Computed values

formula	symmetry	case	method	remark	result	expt.
Mn<sub>2</sub>SiP<sub>4</sub>O<sub>14</sub>	C2/c	-	r²SCAN+U	-	bulk elastic modulus 60 GPa	-
CdSe<sub>2</sub>O<sub>5</sub>	C2/c	As replacing Se (As<sub>Se</sub>)	the study of a defect (r²SCAN+rVV10, against HSE06's band edges, with one trapped carrier's self-interaction removed)	-	dopant formation energy ΔE<sub>f</sub> at E<sub>F</sub> = E<sub>VBM</sub> + E<sub>g</sub>/2 1.04 eV	-
NiLa<sub>2</sub>GeO<sub>6</sub>	R-3	-	r2SCAN meta-GGA	-	G-modulus 73 GPa; Young's modulus (Y) 193 GPa	-
Cu8SiS6	Pmn21	-	HSE06 hybrid DFT	-	calculated bandgap energy 1.89 eV	Cu8SiS6 (phase matching PDF 00-039-1198, Pmn21): band gap 1.84 eV (film, photoluminescence)
Ga(SO4)F	C2/c	-	r²SCAN+rVV10	-	G-modulus 42 GPa; Young's modulus (Y) 107 GPa	-
MgSr<sub>2</sub>Se<sub>2</sub>F<sub>2</sub>	I4/mmm	-	r2SCAN meta-GGA	-	formation energy from the elements -2.86 eV atom⁻¹	-
Na3AuAl4Si8O24	P2	-	r2SCAN meta-GGA	-	D<sub>calc</sub> 3.99 g/cc; E<sub>compound</sub> − E<sub>competing</sub> phases 57 meV atom⁻¹; energy of cohesion 6.03 eV atom⁻¹	-
wurtzite-kesterite SnZnAg<sub>2</sub>S<sub>4</sub>(230) slab	-	-	r²SCAN+rVV10	perhaps lowered by a distortion	surface formation energy 0.49 J/m²	-